ZnInGaTe4 (C2, #5), -1.5% biaxial strain in the (001) plane by r2SCAN → theoretical minimum direct band gap 1.339 eV
W2Se3S (Cm, #8), +0.8% biaxial strain in the (001) plane by rev-vdW-DF2 → theoretical minimum direct band gap 1.409 eV
orthorhombic SiSe2 (Ibam, #72), +1.5% biaxial strain in the (001) plane, other dimensions held by r2SCAN+rVV10 → theoretical minimum direct band gap 2.263 eV
Ga2AlN3 (R3, #146) by HSE06@PBE → theoretical minimum direct band gap 3.682 eV; vs measured: Ga2AlN3 (alloy, P63mc): band gap = 4.09 eV (film, photoluminescence peak)
Pb4SSeTe2 (P2/m, #10) by PW91 → theoretical minimum direct band gap 0.584 eV
KAuF4 (I4/mcm) by PBE+D3(BJ) → theoretical minimum direct band gap 2.291 eV
GeSSe, sheet, on the lattice of SnSSe by MS2 → theoretical minimum direct band gap 1.060 eV
TiO2 (P42/nmc) by PBEsol → theoretical minimum direct band gap 2.490 eV; vs measured: TiO2 (anatase, I41/amd): smallest direct gap = 3.5 eV